Task: estimate the PET-MAD-S 1.6 (machine-learned potential) result for cubic BaMoO3 (external pressure of 4 GPa).
Answer: softest optical mode frequency at q = 0 (negative if unstable) 152.4 cm^-1

Task: estimate the DFT-LDA result for tetragonal Pb2HgSn2Te5 (space group P4mm) (external pressure of 4 GPa).
Answer: V/N 27.9 Å³/atom

Task: estimate the DFT (PBE) result for hexagonal BaHfS3 (space group P63/mmc).
Answer: softest optical mode frequency at q = 0 (negative if unstable) -56.74 cm^-1

Task: estimate the DFT (PBEsol) result for rhombohedral InAlPAs (space group R3m) (biaxially strained by +3% in the (0001) plane).
Answer: lattice strain perpendicular to the (0001) planes -1.655 %

Q: What does DFT (PBEsol) give for Cs2CuSbF6 (space group P4/mmm)?
A: The V/N is 19.4 Å³/atom.

Q: What does DFT (r2SCAN) give for Y2Mn2N3Cl3 (space group P-6m2)?
A: The density of states N(E) averaged over approximately E_F ± 0.2 eV is 0.135 states/eV per atom and the highest spin magnetic moment among all atomic sites is 3.970 Bohr magnetons.

Q: What does MACE-MPA-0 (machine-learned potential) give for IrRhCo2 (space group R-3m)?
A: The V/N is 13.0 Å³/atom.

Task: estimate the DFT (PBEsol) result for MoAl5 (space group P6322) (+1% uniaxial strain along [0001]).
Answer: V/N 15.2 Å³/atom
Experiment gives unstrained MoAl5 (P6322) a volume of 15.43 Å³/atom (diffraction).

Task: estimate the DFT (r2SCAN) result for CsCl-type TiRu.
Answer: V/N 14.5 Å³/atom
Experimentally, it has a volume of 14.42 Å³/atom (diffraction).

Task: estimate the GW (G0W0@LDA) result for zinc-blende MgS (uniaxial [111] strain of -0.75%).
Answer: computed bandgap 5.03 eV

Task: estimate the HSEsol result for tetragonal Sr2RuFeO6 (space group P4/mmm).
Answer: net magnetization 0.52 μ_B/atom

Q: What does DFT (PBEsol) give for trigonal SnHg2SeTe2 (space group P-3m1)?
A: The V/N is 26.6 Å³/atom.